First-principles data

rSCAN predicts that Sn4GeSeTe4 (R3m) (remark: doubtful: it includes the strain energy of another functional's geometry) has a ΔH_f of -0.2 eV/atom.
DFT-PBEsol gives In2Ga2P3As (Pmm2) (+2% strain applied along the [100] axis) an atomic volume of 23 Å³ per atom.
Measurements on unstrained Mg2Ni (Mg2Ni type, P6222) find a density of 3.46 g/cm³. Measurements on unstrained Mg2Ni (P6222) find a = 5.216, c = 13.2 Å. DFT-PBEsol predicts that hexagonal Mg2Ni (+1% equibiaxial strain in (11-20)) has a unit cell dimension a of 5.171 Å, a lattice constant c of 13.20 Å, a mass density of 3.525 g cm⁻³, an average nearest-neighbor distance ⟨d_NN⟩ of 2.623 Å, a minimum first-shell distance around Ni of 2.554 Å and a maximum first-shell bond length around nickel of 2.672 Å.
GW (G0W0@PBE) predicts that PbZrN2 (P3m1) (at a pressure of 6 GPa) has a theoretical direct gap E_g,dir of 0.976 eV.
DFT-PBE gives rutile MgF2 (+2% equibiaxial strain in (001)) an E_strain of 3.959 meV/atom and an avg. in-plane stress (+ = tension) of 3.244 GPa.
PET-OMAD-S (machine-learned potential) predicts that YIn2AlN4 (P2/m) has a ΔH_f of -0.6 eV/atom.
DFT-HSE06 predicts that In3Al2As2Sb3 (R3m) has a theoretical electronic band gap of 0.0 eV.
In the lab, unstrained VO2 (P42/mnm) shows a volume of 9.77 Å³/atom (diffraction). SevenNet-0 (machine-learned potential) predicts that VO2(R) (-0.8% equibiaxial strain in (100)) has an atomic volume of 10 Å³ per atom.
revPBE predicts that CrFeB2 (I41md) (+2% strain applied along the [110] axis) has an average DOS within approximately ±0.2 eV of the Fermi level of 0.546 states/eV per atom, a spin polarisation near the Fermi level of -15.34 % and a highest spin magnetic moment among all atomic sites of 1.642 μB.
DFT-PBEsol predicts that AuAlO2 (R-3m) has an average electron effective mass of 0.56 m0.
DFT-r2SCAN predicts that a sheet of SnMgO2 has an E_vac − E_VBM of 5.4 eV.
DFT (LDA) gives GeSSe (P3m1) an atomic volume of 20 Å³ per atom.
DFT-PBE gives HgZnSn2O6 (R3) (+1.2% equibiaxial strain in (0001)) an average electron effective mass of 0.12 m0.
In the lab, YSe (Fm-3m) shows a volume of 23.19 Å³/atom (diffraction). PET-MAD-S 1.6 (machine-learned potential) predicts that NaCl-type YSe has an atomic volume of 24 Å³ per atom.
DFT-PBEsol predicts that Au4NF (P-43m) (at a pressure of 2.5 GPa) (remark: without LO-TO splitting) has a top zone-centre optical mode of 688 cm-1.
PET-MAD-S 1.6 (machine-learned potential) predicts that NaInO2 (P3m1) (at 4 GPa) has an atomic volume of 15 Å³ per atom.
DFT-PBEsol gives VCuI2F (C2/m) (at 3 GPa) a unit cell dimension a of 7.827 Å, a length of lattice vector b of 7.329 Å, a lattice constant c of 7.552 Å, a mass density of 6.117 g cm⁻³, an average nearest-neighbor distance ⟨d_NN⟩ of 2.381 Å and a minimum first-shell distance around V of 1.957 Å.
GFN1-xTB (tight binding) gives ordered InP0.75As0.25 (R3m) an atomic volume of 27 Å³ per atom.
DFT-PBEsol gives HfMoN2 (P-6m2) (-2% biaxial strain in the (0001) plane) (remark: without LO-TO splitting) a top zone-centre optical mode of 510 cm-1.
PBE+D3(BJ) gives AlB3N4 (Imm2) an atomic volume of 10 Å³ per atom.
DFT-PBE gives rhombohedral GeTe a theoretical direct gap E_g,dir of 0.427 eV.
DFT-r2SCAN predicts that ordered NaBr0.75Cl0.25 (Pm-3m) (-1% equibiaxial strain in (001)) has a mass density of 3.095 g cm⁻³, an average nearest-neighbor distance ⟨d_NN⟩ of 2.898 Å, a minimum first-shell distance around Cl of 2.898 Å and a maximum first-shell bond length around chlorine of 2.933 Å.
PBE0 predicts that Al2NP (P3m1) (at a pressure of 10 GPa) has a theoretical direct gap E_g,dir of 1.175 eV.
DFT-r2SCAN predicts that IrRu2NiAl4 (Pmm2) (remark: doubtful: it includes the strain energy of another functional's geometry) has a ΔH_f of -0.9 eV/atom.